Ti3SnC in Pm-3m / DFT (r2SCAN) / average volume per atom 15.1 Å^3/atom
Sr<sub>3</sub>CoBi<sub>2</sub>O<sub>9</sub> in P-3m1, No. 164 / DFT (r2SCAN) / calculated density 7.059 g/cc / mean distance to the closest neighbouring atom 2.175 Å / lattice parameter along the a axis 5.793 Å / c lattice constant 7.154 Å / average nearest-neighbor distance at the 6-coordinate Co site 1.921 Å
TiMoZrS<sub>3</sub>Se<sub>3</sub> in R3, No. 146 / TASK / magnetic moment 0.22 μ_B/atom
alpha-CdP<sub>2</sub> / PET-MAD-S 1.6 (machine-learned potential) / average volume per atom 23.4 Å^3/atom [experiment: volume = 23.07 Å³/atom (diffraction)]
NaPdSb in P63/mmc / PET-OMat-S (machine-learned potential) / formation energy -0.39 eV/atom
Sb<sub>2</sub>Ga<sub>2</sub>S<sub>5</sub>Se in C2, No. 5 / DFT (r2SCAN) / polycrystalline shear modulus in the Voigt-Reuss-Hill approximation 11.40 GPa / VRH Young's modulus 29.31 GPa / polycrystalline Poisson's ratio ν (Hill average) 0.285 / aggregate compressional wave velocity V<sub>P</sub> 3.087 km/s
Cu<sub>4</sub>Hg<sub>2</sub>SnGeS<sub>8</sub> in Amm2, No. 38 / MACE-MPA-0 (machine-learned potential) / average volume per atom 21.2 Å^3/atom
CaTiCl<sub>5</sub> in C2/c, No. 15 / MACE-MPA-0 (machine-learned potential) / formation energy -2.00 eV/atom
Pb5STe4 in R-3m / vdW-DF-cx / hole effective mass (harmonic mean over directions) 0.131 m0
NiAlAsSe in R3m, No. 160 / BEEF-vdW / theoretical bandgap energy 0.00 eV
MgCd<sub>3</sub>Zn<sub>2</sub>O<sub>6</sub> in Cm, No. 8 / hybrid DFT (HSE06) / average volume per atom 14.0 Å^3/atom
CuNCO in P2<sub>1</sub>/m, No. 11 / rev-vdW-DF2 (remark: without LO-TO splitting) / highest phonon wavenumber at q = 0 (without LO–TO splitting) 2242 1/cm
CdAlF5 in Immm, on the lattice of CuAlF5 / rSCAN / theoretical bandgap energy 6.18 eV
Pt<sub>7</sub>Ni<sub>3</sub> in C2/m, No. 12, ferromagnetically ordered / DFT (r2SCAN) / magnetic moment 0.46 μ_B/atom
Co<sub>3</sub>In<sub>2</sub>B<sub>2</sub> in Cmmm, No. 65 / HISS (remark: doubtful) / average volume per atom 12.5 Å^3/atom
ScPd<sub>3</sub> in Pm-3m, No. 221, cell fixed to that of CmPd3 / HSE12s / theoretical bandgap energy 0.00 eV
Ni3AgSn3 in Cm / MACE-MPA-0 (machine-learned potential) / incompressibility 87 GPa
NaSn<sub>2</sub>As<sub>2</sub> in R-3m, No. 166, under uniaxial strain of -0.75% in the [1-100] direction / PET-MAD-S 1.6 (machine-learned potential) / average volume per atom 25.5 Å^3/atom [experiment: unstrained NaSn2As2 (R-3m): volume = 25.55 Å³/atom (diffraction)]
alpha′-CoFe, biaxially strained by +3% in the (110) plane / HSEsol / magnetic moment 2.49 μ_B/atom [experiment: unstrained CoFe (ordered CsCl type, Pm-3m): saturation moment per atom = 2.5 μB (298 K, atomically ordered, approximate value)]
AsOFCl<sub>2</sub> in P2<sub>1</sub>/c, No. 14 / HSE06+D3 / theoretical lowest direct bandgap 5.067 eV
HfNiSi2 in Pmn21 / DFT (PBEsol) / lowest Γ-point phonon frequency excluding acoustic modes (imaginary reported as negative) 90.26 1/cm
Br3F in Cmc21, at 6 GPa / rev-vdW-DF2 / average volume per atom 21.4 Å^3/atom
MnFePdNi<sub>9</sub> in P4mm, No. 99 / PET-OMat-S (machine-learned potential) / formation energy -0.06 eV/atom
WGaP in C2, No. 5, (001) plane strained biaxially by +4.5%, remaining dimensions unchanged / DFT (PBEsol) (remark: doubtful: it relaxed to a cell whose proportions differ from the given one's by over 8%) / DOS within ~0.2 eV of E<sub>F</sub> 0.331 states/eV per atom / total energy per atom referenced to zero strain 58.14 meV atom⁻¹ / ⟨σ<sub>∥</sub>⟩ (tension positive) 13.40 GPa
Cd<sub>2</sub>Be<sub>3</sub>Te<sub>5</sub> in I-4m2, No. 119 / PET-OMat-S (machine-learned potential) / formation energy -0.36 eV/atom
V<sub>2</sub>NiAl<sub>2</sub>B<sub>2</sub> in Cmmm, No. 65 / DFT (r2SCAN) / DOS within ~0.2 eV of E<sub>F</sub> 0.601 states/eV per atom
NbWRuCo5 in Pmm2 / DFT (PBEsol) / average volume per atom 11.8 Å^3/atom
LiZrRhPb in F-43m / DFT (PBEsol) / polycrystalline Poisson's ratio ν (Hill average) 0.300 / aggregate compressional wave velocity V<sub>P</sub> 4.537 km/s / polycrystalline shear wave velocity 2.423 km/s / elastic Debye temperature θ<sub>D</sub> 313.2 K
K2FeRuO6 in R3m, -1% uniaxial strain along [0001] / hybrid DFT (HSE06) / magnetic moment 0.20 μ_B/atom
MgP<sub>2</sub> in Cmce, No. 64 / B3PW91 / theoretical lowest direct bandgap 1.863 eV
LuIBr in P2<sub>1</sub>/m, No. 11 / vdW-DF-C09 / average volume per atom 29.8 Å^3/atom
MgZn4Se4Te in Imm2, -3.6% biaxial strain in the (001) plane, other dimensions held / DFT (r2SCAN) / mean distance to the closest neighbouring atom 2.436 Å / minimum first-shell coordination distance d<sub>min</sub> of Zn 2.412 Å / longest Zn–X distance (X = first-shell neighbor) 2.549 Å